half-Heusler TiCoSb (F-43m) by DFT (PBEsol) (remark: without LO-TO splitting) -> maximum zone-center phonon frequency (no LO-TO splitting) 264 cm^-1; vs experimental value: highest zone-centre phonon 264 cm⁻¹ (half-Heusler, 300 K, Raman spectroscopy)